Calculations on Na2PdBr3Cl [Amm2] with r²SCAN yield an enthalpy of formation of -1.32 eV atom⁻¹.

Calculations on wurtzite GaN [P6_3mc] with PET-MAD-S 1.6 (machine-learned potential) yield an elastic constant C44 of 93.65 GPa, a Poisson's ratio (Voigt–Reuss–Hill average) of 0.257, a HV (empirical estimate) of 16.52 GPa, a longitudinal wave speed cL in a polycrystal of 7.398 km s⁻¹, a shear sound speed (polycrystalline) of 4.231 km s⁻¹ and a θD^el of 622.4 K. Measurements on it find a C44 of 105 GPa (wurtzite, single crystal, bulk), a Poisson's ratio of 0.255 (isotropic average of measured elastic constants), a Vickers hardness of 12 GPa (wurtzite, single crystal, 2 N load, average, as-grown, Vickers indentation), a longitudinal speed of sound of 7.8 km/s (from the single-crystal elastic constants), a transverse speed of sound of 4.444 km/s (single crystal, average of measured single-crystal elastic constants) and a Debye temperature of 600 K (wurtzite).

Calculations on Ga4Te3S [P3m1] (-3% biaxial strain in the (0001) plane) with PBE+D3(BJ) yield a unit cell dimension a of 3.855 angstrom, a lattice parameter c of 16.53 angstrom, a mass per unit volume of 5.414 g/cc, a mean distance to the closest neighbouring atom of 2.501 angstrom, a minimum first-shell coordination distance d_min of Te of 2.618 angstrom and a maximum first-shell bond length around tellurium of 2.624 angstrom.

With PET-OMAD-S+D3(BJ) (machine-learned potential), we obtain for Cu2InAlO4 [P-3m1] ((10-10) plane strained biaxially by +2%, remaining dimensions unchanged) (remark: without LO-TO splitting) a highest phonon wavenumber at q = 0 (without LO–TO splitting) of 703 cm⁻¹.

Calculations on Na4CoP2O8 [P-1] with PBE+U yield a volume of 12.4 Å3/atom.

With PBEsol, we obtain for AlIn2GaO6 [R3] an electron effective mass of 0.23 m_e.

With SCAN, we obtain for Ti2TaPd3Si3 [Amm2] (+1.5% shear strain between [010] and [100]) an electronic DOS in a window of about ±0.2 eV centered on the Fermi energy of 0.448 states/eV per atom.

With LAK, we obtain for Nb5C2N3 [R-3m] (pressure: 8 GPa) an electronic DOS in a window of about ±0.2 eV centered on the Fermi energy of 0.402 states/eV per atom.

Calculations on InBiS2 [P-6m2] (at 6 GPa) with PET-OMat-S (machine-learned potential) yield a volume of 25.2 Å3/atom.

Calculations on Mn3VGeO7 [P6_3] with PBE+U yield a unit cell dimension a of 8.262 angstrom and a lattice parameter c of 4.982 angstrom.

With PBEsol, we obtain for Ba2TiZrO6 [P4mm] an enthalpy of formation of -3.31 eV atom⁻¹.

Calculations on InAlAs2 [P-3m1] with MACE-MPA-0 (machine-learned potential) yield a volume of 21.3 Å3/atom.

With MACE-MPA-0 (machine-learned potential), we obtain for LiMgBO3 [C2/c] a volume of 9.5 Å3/atom.

Calculations on α-Si3N4 (under biaxial strain of +0.8% in the (10-10) plane) with PET-OMat-S (machine-learned potential) yield a volume of 10.8 Å3/atom. As measured, unstrained Si3N4 (P31c) has a volume of 10.49 Å³/atom (diffraction).

With PBE+U, we obtain for Ce3ZrO8 [C2/c] a ΔE (vs. P4/mmm phase) of -19.69 meV per atom.

With PBE, we obtain for a two-dimensional structure of PbSe an electron effective mass of 0.12 m_e.

Calculations on Ga8Te3Se3S2 [P3m1] with MACE-MPA-0+D3(BJ) (machine-learned potential) (remark: without LO-TO splitting) yield a highest phonon wavenumber at q = 0 (without LO–TO splitting) of 296 cm⁻¹.

With PET-OMat-S (machine-learned potential), we obtain for ZrV2TaSi8 [C222] a min. optical phonon freq. at Γ (imag. as negative) of 109.7 cm⁻¹.

Calculations on GdBN2 [R-3c] with PBE+U yield a unit cell dimension a of 11.96 angstrom and a lattice parameter c of 6.799 angstrom. In the lab, GdBN2 (R-3c) shows a = 11.932, c = 6.736 Å (rhombohedral, X-ray diffraction).

With GFN1-xTB (tight binding), we obtain for Ge5Si6C5 [Cm] (pressure: 8 GPa) an electronic DOS in a window of about ±0.4 eV centered on the Fermi energy of 0.120 states/eV per atom.

Calculations on SnO2 [P6222] with PBE (remark: doubtful) yield a hole effective mass (harmonic mean over directions) of 6.423 m_e.

Calculations on YSc2AlN4 [I-4m2] with PBEsol yield a calculated minimum direct band gap of 0.319 eV.

With r²SCAN, we obtain for Ta4VC5 [R-3m] an enthalpy of formation of -0.69 eV atom⁻¹.

Calculations on Y3C2Br [P-3m1] (-0.75% biaxial strain in the (0001) plane) with PET-OMat-S (machine-learned potential) yield an E_strain of 1.355 meV per atom and a mean in-plane stress σ∥ (positive = tensile) of -1.481 GPa.

Calculations on InS [P6_3/mmc] (starting from the wurtzite structure) with PBE+D3(BJ) yield a mass per unit volume of 4.524 g/cc, a mean distance to the closest neighbouring atom of 2.745 angstrom, a unit cell dimension a of 4.755 angstrom, a lattice parameter c of 5.506 angstrom and a shortest In–X distance (X any atom) of 2.745 angstrom. Experimentally, InS (Pnnm) has a density of 5.18 g/cm³.

With PBEsol, we obtain for GaBAs2 [R3m] (remark: without LO-TO splitting) a highest phonon wavenumber at q = 0 (without LO–TO splitting) of 638 cm⁻¹.

With MACE-MPA-0 (machine-learned potential), we obtain for face-centered cubic Cu a longitudinal wave speed cL in a polycrystal of 4.681 km s⁻¹, a shear sound speed (polycrystalline) of 2.286 km s⁻¹ and a θD^el of 333.5 K. As measured, Cu (Fm-3m) has a longitudinal speed of sound of 4760 m/s (298 K, annealed), a transverse speed of sound of 2325 m/s (fcc) and a Debye temperature of 315 K (fcc, mean value).

Calculations on BaCdF4 [R-3m] with GLLB-SC yield an electron effective mass of 0.67 m_e.

Calculations on Fe2IrNi [P4/mmm] with PET-OMat-S (machine-learned potential) yield an elastic constant C11 of 174.1 GPa, an elastic constant C12 of 173.9 GPa, an elastic constant C13 of 133.2 GPa, an elastic constant C33 of 266.2 GPa and an elastic constant C44 of 97.05 GPa.

With PBEsol, we obtain for 4H-Ge [P63/mmc] (+1.5% biaxial strain in the (10-10) plane) an E_strain of 4.881 meV per atom and a mean in-plane stress σ∥ (positive = tensile) of 2.213 GPa.

Calculations on cubic InN with PBEsol+SOC yield a calculated VBM–CBM gap of 0.00 eV. In experiments on InN (F-43m), the band gap is 0.61 eV (zincblende, direct).

With LDA, we obtain for rock-salt ZrN [Fm-3m] an electronic DOS in a window of about ±0.2 eV centered on the Fermi energy of 0.324 states/eV per atom.